First-principles data

Within DFT (PBEsol), CrFe4Rh in F-43m (remark: doubtful) is found to have a DOS within ~0.2 eV of E_F of 0.835 states/eV per atom, a spin polarisation near the Fermi level of 19.09 %, a maximum spin magnetic moment on a single atom of 2.180 Bohr magnetons, a spin-orbit-induced magnetic anisotropy energy (positive for an easy axis) of 0.000 meV per atom, a K_MCA (> 0 for an easy axis) of 0.000 MJ/m³ and an orbital moment of the most magnetic element of 0.009 Bohr magnetons. Within DFT (PBEsol), CoNi5 in P-62m, #189 (ε_biax = -1% in the (0001) plane) is found to have a DOS within ~0.2 eV of E_F of 1.466 states/eV per atom, a spin polarisation near the Fermi level of -79.14 %, a maximum spin magnetic moment on a single atom of 1.763 Bohr magnetons, an E_strain of 3.135 meV per atom and an average in-plane normal stress (+ tensile, − compressive) of -4.741 GPa. Within v2-sregTM, BaAg2Sn3 in P6/mmm is found to have a DOS within ~0.2 eV of E_F of 0.424 states/eV per atom. ScRh4Al3 in R-3m, #166 (using the ScRh4Ga3 cell parameters) was studied in DFT-LDA, where its DOS within ~0.2 eV of E_F equals 0.284 states/eV per atom. Within r2SCAN meta-GGA, BaGdS2 in R-3m, #166 is found to have a DOS within ~0.2 eV of E_F of 0.391 states/eV per atom, an average electron speed at the Fermi level of 5.858 10⁵ m/s, a spin polarisation near the Fermi level of -8.98 % and a maximum spin magnetic moment on a single atom of 6.802 Bohr magnetons. Within AM05, Ca2Au4GaGe3 in P-4m2, #115 (external pressure of 8 GPa) (remark: doubtful: the average over energy may be far from the value at the Fermi level itself, and can even change the other way) is found to have a DOS within ~0.2 eV of E_F of 0.353 states/eV per atom. Within PBEsol+SOC, CoPt3 in Pm-3m (+1% biaxial strain in the (110) plane) is found to have a DOS within ~0.2 eV of E_F of 1.410 states/eV per atom, a maximum spin magnetic moment on a single atom of 1.869 Bohr magnetons and a highest atom-resolved orbital moment m_L in absolute value of 0.061 Bohr magnetons. In the lab, unstrained CoPt3 (L1_2 ordered, Pm-3m) shows an ordered moment of 1.64 μB (for Co, bulk, chemically ordered, polarized neutron scattering). Within r2SCAN+D3(BJ), CuSnZn2O4 in Imm2, #44 is found to have a DOS within ~0.2 eV of E_F of 0.216 states/eV per atom. Within HSE06 hybrid DFT, Fe3Sn in P63/mmc (+0.5% uniaxial strain along [1-100]) is found to have a DOS within ~0.2 eV of E_F of 0.286 states/eV per atom, a spin polarisation near the Fermi level of -17.52 % and a maximum spin magnetic moment on a single atom of 2.959 Bohr magnetons. In experiments on unstrained Fe3Sn (P63/mmc), the ordered moment is 2.2 μB (for Fe, saturation magnetisation). Within MS-PBEl, BaPdSn2 in Cmcm, #63 is found to have a DOS within ~0.2 eV of E_F of 0.341 states/eV per atom. rhombohedral lanthanum iron oxide was studied in DFT (PBEsol), where its DOS within ~0.2 eV of E_F equals 0.535 states/eV per atom, its spin polarisation near the Fermi level equals -62.49 % and its maximum spin magnetic moment on a single atom equals 2.402 Bohr magnetons. In the lab, LaFeO3 (orthorhombic perovskite, Pnma) shows an ordered moment of 4.4 μB (for Fe, neutron diffraction). FePdS2 in P-6m2, #187 (-3% uniaxial deformation along [0001], cell otherwise fixed) was studied in r2SCAN meta-GGA, where its DOS within ~0.2 eV of E_F equals 0.510 states/eV per atom, its average electron speed at the Fermi level equals 4.001 10⁵ m/s, its spin polarisation near the Fermi level equals 24.56 % and its maximum spin magnetic moment on a single atom equals 2.470 Bohr magnetons.